[DFT (r2SCAN)] Mg₃CdS₄ (No. 215), uniaxially strained by -1.5% along [001]: mean atomic volume = 23 Å³/atom
[DFT-PBEsol] Nb₂Mo₂CN₃ (No. 6): mean atomic volume = 10 Å³/atom
[SOGGA11] orthorhombic nickel germanide, uniaxially strained by +3% along [010]: mean atomic volume = 15 Å³/atom; vs measured: unstrained NiGe (Pnma): volume = 13.40 Å³/atom (diffraction)
[r²SCAN50+SOC] SrTlGaP₂ (No. 12): mean atomic volume = 24 Å³/atom
[DFT-PBEsol] rhombohedral Bi (R-3m): mean atomic volume = 34 Å³/atom; vs measured: volume = 35.07 Å³/atom (78 K, diffraction)
[r²SCAN-L] Ag2ZnSiS4 (Pc), +3% biaxial strain in the (010) plane: mean atomic volume = 21 Å³/atom
[PET-OMat-S (machine-learned potential)] MgSbSe₂Br (No. 12): mean atomic volume = 27 Å³/atom
[DFT-PBEsol] Cs₃WO₃F₃ (No. 146): mean atomic volume = 21 Å³/atom
[DFT (r2SCAN)] ferruccite (sodium tetrafluoroborate), pressurized to 3 GPa: mean atomic volume = 11 Å³/atom; vs measured: NaBF4 (Cmcm) at ambient pressure: volume = 12.11 Å³/atom (diffraction)
[PET-OMAD-S (machine-learned potential)] Ca₂Rh₃As (No. 166), ε_biax = -1% in the (0001) plane: mean atomic volume = 17 Å³/atom
[PET-OMat-S (machine-learned potential)] Ta₃Ru (No. 123): mean atomic volume = 17 Å³/atom
[DFT-PBEsol] CoNi₃Ga₄Ge₄ (No. 121): mean atomic volume = 14 Å³/atom
[DFT-PBEsol] MgY₂SnO₆ (No. 148): mean atomic volume = 12 Å³/atom
[PET-OMat-S (machine-learned potential)] AuAlSeS (No. 2): mean atomic volume = 21 Å³/atom
[DFT (r2SCAN)] Ruddlesden-Popper barium orthostannate, uniaxially strained by -1% along [110]: mean atomic volume = 16 Å³/atom; vs measured: unstrained Ba2SnO4 (I4/mmm): volume = 16.17 Å³/atom (diffraction)
[DFT (r2SCAN)] Sc₃GaInN₅ (No. 44): mean atomic volume = 11 Å³/atom
[hybrid DFT (HSE06)] LaPtSn₂Si (No. 107): mean atomic volume = 23 Å³/atom
[SOGGA11] Ga4P3Bi (P-43m): mean atomic volume = 23 Å³/atom
[PET-OMAD-S (machine-learned potential)] CdZn₄S₃Te₂ (No. 160), ε_biax = -0.75% in the (112̄0) plane: mean atomic volume = 24 Å³/atom
[DFT-PBEsol] BeZn₃Te₄ (No. 215), ε_biax = +0.75% in the (111) plane: mean atomic volume = 27 Å³/atom
[mBEEF] KHg2AlS4 (I222): mean atomic volume = 28 Å³/atom
[MACE-MPA-0 (machine-learned potential)] RbCdYBr₅Cl (No. 1): mean atomic volume = 40 Å³/atom
[r²SCAN+SOC] Cd₂HgZn₃Se₆ (No. 156): mean atomic volume = 26 Å³/atom
[DFT (r2SCAN)] MgHgSi₂P₄ (No. 82): mean atomic volume = 21 Å³/atom
[DFT (r2SCAN)] B₄PAsSb₂ (No. 121), ε_biax = +3% in the (001) plane: mean atomic volume = 16 Å³/atom
[rVV10] Si₂S (No. 63), pressurized to 2 GPa: mean atomic volume = 21 Å³/atom
[DFT-PBEsol] Cd₂Sn₂S₃Se (No. 8): mean atomic volume = 22 Å³/atom
[DFT (LDA)] NaCu₂PSe₄ (No. 121): mean atomic volume = 22 Å³/atom
[hybrid DFT (HSE06)] hcp Au (P63/mmc): mean atomic volume = 18 Å³/atom; vs measured: volume = 17.77 Å³/atom (diffraction)
[HISS] RhPSe (No. 198): mean atomic volume = 16 Å³/atom
[Stillinger-Weber (force field)] Cd3Hg3S2Se4 (P3m1): mean atomic volume = 27 Å³/atom
[DFT (r2SCAN)] V₄Ni (No. 12), ε_biax = +1.5% in the (001) plane: mean atomic volume = 13 Å³/atom